- FeTaTe3 (space group P21/m): r²SCAN+rVV10 V/N 26.8 Å^3/atom; vs experiment: FeTaTe3 (P21): volume = 25.28 Å³/atom (diffraction)
- MgRh₂PdBi₂ (space group No. 65): DFT-r2SCAN V/N 21.0 Å^3/atom
- Nd₃Sc₂Ga₃O₁₂ garnet: DFT-r2SCAN V/N 12.9 Å^3/atom
- ScHf₃C₄ (space group No. 221): DFT-r2SCAN V/N 12.5 Å^3/atom
- AgGaSnSiP4 (space group I-4): DFT-r2SCAN V/N 21.4 Å^3/atom
- monazite-type calcium sulfate: r²SCAN+rVV10 V/N 12.6 Å^3/atom; vs experiment: CaSO4 (Cmcm): volume = 12.73 Å³/atom (diffraction)
- IrAlGe (space group No. 99): DFT-r2SCAN V/N 16.1 Å^3/atom
- Ga2Ti3V2O12 (space group C2/m): r²SCAN+U V/N 12.9 Å^3/atom
- Y₂BiSe₄ (space group No. 74): DFT-r2SCAN V/N 29.1 Å^3/atom
- Mg2Hg (space group P6222): DFT-r2SCAN V/N 21.0 Å^3/atom; vs experiment: Mg2Hg (Pnma): volume = 21.05 Å³/atom (diffraction)
- MgAlAsSe (space group No. 160): DFT-HSE06 V/N 24.5 Å^3/atom
- AgPdO₃ (space group No. 65): DFT-r2SCAN V/N 11.8 Å^3/atom